Calculated properties

With HSE06, we obtain for rhombohedral MoBaF6 in R-3 a volume of 23.5 Å³ per atom.
With WC, we obtain for trigonal CuCd2Pt3 in P-3m1 a volume of 15.7 Å³ per atom.
Calculations on trigonal Ti2SSeTe2 in P3m1 (-3.6% biaxial strain in the (0001) plane) with rVV10 yield a volume of 23.5 Å³ per atom.
Experimentally, InP (F-43m) has a volume of 25.41 Å³/atom (diffraction). Calculations on InP in Cmc21 with HSE06 yield a volume of 25.7 Å³ per atom.
With r²SCAN, we obtain for NiAs-type AlP in P63/mmc a volume of 16.0 Å³ per atom.
With vdW-DF, we obtain for tetragonal Al3Ni2Pt in P4/mmm a volume of 13.6 Å³ per atom.
Calculations on hexagonal PdYAs in P63mc with TPSS yield a volume of 19.8 Å³ per atom.
With HSE06, we obtain for cubic Pb2Pt in Fm-3m a volume of 25.5 Å³ per atom.
With r²SCAN, we obtain for MgZn2Te3 in Cmc21 a volume of 30.3 Å³ per atom.
With GGA-PBEsol, we obtain for orthorhombic CaRb2I3Cl in Immm a volume of 42.2 Å³ per atom.
Calculations on tetragonal CuCa5 in P4/mmm with r²SCAN yield a volume of 35.4 Å³ per atom.
Calculations on hexagonal ZnCaOS in P63mc (-0.75% uniaxial strain along [11-20]) with GGA-PBEsol yield a volume of 16.9 Å³ per atom.
With MS0, we obtain for tetragonal Ag2CaSe2 in I4/mmm a volume of 22.1 Å³ per atom.
With GGA-PBEsol, we obtain for rhombohedral Al4Pt2Co in R-3m (-1.2% biaxial strain in the (0001) plane) a volume of 14.3 Å³ per atom.
With PET-OMAD-S (machine-learned potential), we obtain for trigonal Zn3MgSe3Te in P3m1 (-0.5% biaxial strain in the (11-20) plane) a volume of 24.6 Å³ per atom.
With PET-OMat-S (machine-learned potential), we obtain for rhombohedral Si5Ge3Sn2 in R3m a volume of 24.3 Å³ per atom.
Calculations on orthorhombic AlAg4 in Immm (at 15 GPa) with GAM yield a volume of 15.8 Å³ per atom.
With MACE-MPA-0 (machine-learned potential), we obtain for monoclinic In2GeI4 in C2/m a volume of 40.8 Å³ per atom.
With r²SCAN, we obtain for monoclinic Ni2FeTe4 in C2/m (at 7.5 GPa) a volume of 18.6 Å³ per atom.
With r2SCAN+rVV10, we obtain for trigonal Zn3CdS3Te in P3m1 a volume of 22.9 Å³ per atom.
With optB86b-vdW, we obtain for trigonal AcF2I in P-3m1 a volume of 23.9 Å³ per atom.
Calculations on tetragonal TiW2B2 in P4/mbm with HSE06 yield a volume of 11.2 Å³ per atom.
With EAM (force field), we obtain for tetragonal Pd3Fe in I4/mmm a volume of 14.0 Å³ per atom.
Calculations on orthorhombic ZnPtYLa in Amm2 with r2SCAN+SOC yield a volume of 24.5 Å³ per atom.
In experiments on unstrained MoZn3N4 (Pmn21), the volume is 12.33 Å³/atom (295 K, diffraction). Calculations on wurtzite-derived MoZn3N4 (-1% biaxial strain in the (001) plane) with r2SCAN+SOC yield a volume of 11.9 Å³ per atom.
Measurements on TaNO (C2/m) find a volume of 13.51 Å³/atom (diffraction). Calculations on TaNO in C2/m with SevenNet-0+D3(BJ) (machine-learned potential) yield a volume of 13.6 Å³ per atom.
With GGA-PBEsol, we obtain for orthorhombic Zn2Mg3Au in Amm2 a volume of 17.0 Å³ per atom.
Calculations on orthorhombic SnPb2STe2 in Imm2 with rev-vdW-DF2 yield a volume of 32.6 Å³ per atom.
When Ga2O3 (C2/m) is measured, the volume is 10.44 Å³/atom (273 K, diffraction). With PET-OMat-S (machine-learned potential), we obtain for rhombohedral Ga2O3 in R-3 a volume of 10.6 Å³ per atom.
With GGA-PBEsol, we obtain for orthorhombic PtRb2Te2 in Immm a volume of 34.1 Å³ per atom.
Calculations on tetragonal KHSe in I4mm with LDA yield a volume of 25.0 Å³ per atom.
With Stillinger-Weber (force field), we obtain for Cd2Zn2SeS3 in C2 a volume of 23.0 Å³ per atom.